First-principles data

formula, symmetry, system, functional, remark, result, expt.
monoclinic MoWTaSi6, No. 8, +4.5% shear strain between [100] and [010], DFT-PBEsol, -, average distance from each atom to its closest neighbor 2.575 Å; minimum distance from W to its nearest neighbors 2.574 Å; maximum distance from W to its first-shell neighbors 2.671 Å, -
B1 HfN, -, -, DFT-r2SCAN, -, atomic volume 11.6 Å3/atom, volume = 11.53 Å³/atom (diffraction)
cubic SnCsCl3, No. 221, -, optB88-vdW, -, conduction-band effective mass 0.20 mₑ, -
tetragonal ordered Ba0.5Sr0.5ZrO3, No. 123, -, DFT-PBEsol, doubtful, average distance from each atom to its closest neighbor 2.239 Å; lattice parameter c 8.302 Å; average distance from the Zr site to its 6 nearest neighbors 2.076 Å, -
modified-fluorite RuO2, -, -, LAK, -, DOS near EF (about ±0.4 eV) 0.462 states/eV per atom, -
monoclinic ordered Sn0.25Ge0.75Se, No. 12, -1% biaxial strain in the (001) plane, DFT-PBEsol, -, atomic volume 22.3 Å3/atom, -
tetragonal Ge2SiC, No. 115, +1% biaxial strain in the (001) plane, DFT-PBEsol, -, DOS near EF (about ±0.2 eV) 0.071 states/eV per atom; E_strain 1.767 meV per atom; ⟨σ∥⟩ (tension positive) 1.941 GPa, -
ordered InSe0.5S0.5, -, "two-dimensional crystal, +1% uniaxial strain in its plane, at right angles to a shortest lattice vector", PBEsol+D3, doubtful, hole effective mass mh* harmonically averaged over directions 2.988 mₑ, -
orthorhombic Mo2WNbSe8, No. 25, "+1.6% biaxial strain in the (010) plane, other dimensions held", optB88-vdW, doubtful, DOS near EF (about ±0.4 eV) 0.259 states/eV per atom, -
orthorhombic TaScO4, No. 65, -1.6% biaxial strain in the (001) plane, DFT-PBEsol, -, lattice parameter a 6.553 Å; unit-cell parameter b 6.742 Å; lattice parameter c 3.143 Å; volumetric mass density 6.933 g/cm^3; average distance from each atom to its closest neighbor 1.986 Å; minimum distance from Sc to its nearest neighbors 2.064 Å, -
CuPt-ordered In0.5Ga0.5Sb, -, -, TPSS, -, atomic volume 32.7 Å3/atom, -
orthorhombic ordered W0.5Mo0.5O3, No. 38, at 6 GPa, DFT-PBE, -, maximum distance from O to its first-shell neighbors 1.893 Å; volume change -4.342 %, -
monoclinic Ga2In4Sb3As3, No. 8, -, DFT-PBE, -, average distance from the Sb site to its 4 nearest neighbors 2.804 Å, -
TiTaAl6, Cmmm, -, EAM (force field), without LO-TO splitting, highest optical phonon frequency at Γ 303 1/cm, -
B1 CdO, -, -, DFT-PBEsol, without LO-TO splitting, highest optical phonon frequency at Γ 250 1/cm, "highest zone-centre phonon = 262 cm⁻¹ (rocksalt, infrared measurements)"
rhombohedral PtCo, No. 166, -, DFT (LDA), -, atomic volume 12.8 Å3/atom, PtCo (P4/mmm): volume = 13.34 Å³/atom (diffraction)